Computed values

Fe14CoNi [Cmmm, no. 65] by r2SCAN meta-GGA -> site-projected magnetic moment of Co 1.92 μ_B, site-projected magnetic moment of Ni 1.06 μ_B
Sr3Ta2MoO9 [P-3m1, no. 164] by r2SCAN+U -> site-projected magnetic moment of Ta -0.12 μ_B, site-projected magnetic moment of Mo 1.50 μ_B
Zr3Co8Ni [R3m, no. 160] by r2SCAN meta-GGA -> site-projected magnetic moment of Ni 0.46 μ_B
TlMnFe2Cl8 [P1] by r2SCAN+U+rVV10 -> site-projected magnetic moment of Mn -4.39 μ_B
V2O(PO4) [I41/amd] by r2SCAN+U -> site-projected magnetic moment of V 1.92 μ_B [expt.: V2O(PO4) (C2/c): ordered moment 1.2 μB (single crystal, for V, 4 K, single-crystal neutron diffraction)]
ZrTi4Fe5 [P4/mmm, no. 123] by r2SCAN meta-GGA -> site-projected magnetic moment of Zr -0.52 μ_B
Mn5VO12 [C2/m, no. 12] by r2SCAN+U+rVV10 -> site-projected magnetic moment of V 0.81 μ_B
Hf4CrZn3 [P4/mmm, no. 123] by r2SCAN meta-GGA -> site-projected magnetic moment of Cr 1.91 μ_B